compound, symmetry, case, functional, volume [Å³/atom], expt.
rock-salt scandium monosulphide, -, at 4 GPa, r2SCAN, 17, ScS (Fm-3m) at ambient pressure: volume 17.23 Å³/atom (diffraction)
rock-salt strontium monoxide, Fm-3m, -, PET-MAD-S 1.6 (machine-learned potential), 17, volume 17.18 Å³/atom (diffraction)
B1 magnesium selenide, -, at 3 GPa, MACE-MPA-0+D3(BJ) (machine-learned potential), 19, -
Sr2SO, P4/mmm, -, PBEsol, 22, -
rock-salt caesium fluoride, -, -, PBEsol, 26, volume 27.11 Å³/atom (diffraction)
KLiF2, P4/mmm, -, LDA, 14, -
cubic BaF2, Fm-3m, -1% biaxial strain in the (111) plane, RPBE, 21, unstrained BaF2 (Fm-3m): volume 19.86 Å³/atom (diffraction)
TiSi3C4, P-4m2, +1% biaxial strain in the (001) plane, PBEsol, 11, -
LuAuGe, P6_3mc, at 8 GPa, PBEsol, 18, LuAuGe (P63mc) at ambient pressure: volume 19.68 Å³/atom (diffraction)
AgNiAl3, P3m1, -, EAM (force field), 17, -
LaAl6, Pm-3m, -, PBEsol, 31, -
zinc-blende ZnSe, -, -, RPBE+D3, 23, volume 22.55 Å³/atom (diffraction)
A15 Nb3Ga, -, -, LAK, 18, volume 17.21 Å³/atom (diffraction)
rutile tin(IV) oxide, -, -, PBE, 13, volume 11.91 Å³/atom (diffraction)
TiNbMoAl5, P4/mmm, -, revTPSS, 16, -
Si2CSn, Fmm2, -, LAK, 19, -
L12 LuPd3, -, -, PET-OMAD-S (machine-learned potential), 16, volume 16.43 Å³/atom (diffraction)
B1 calcium monosulfide, -, -0.75% biaxial strain in the (001) plane, PBE, 23, unstrained CaS (Fm-3m): volume 23.03 Å³/atom (diffraction)
rhombohedral tetraaluminium tricarbide, -, at 2 GPa, LDA, 11, Al4C3 (R-3m) at ambient pressure: volume 11.42 Å³/atom (diffraction)
tetragonal calcium dicarbide, -, +0.5% uniaxial strain along [110], PET-OMAD-S (machine-learned potential), 15, unstrained CaC2 (P-1): volume 16.32 Å³/atom (diffraction)
RhAl3, Pm-3m, -, PBEsol, 14, -
reidite-type hafnium(IV) silicate, -, -, BLYP, 10, HfSiO4 (I41/amd): volume 10.73 Å³/atom (diffraction)
otavite (cadmium(II) carbonate), -, -, PET-OMAD-S (machine-learned potential), 11, volume 11.39 Å³/atom (diffraction)
ScCuS2, P3m1, -, LDA, 17, volume 18.40 Å³/atom (diffraction)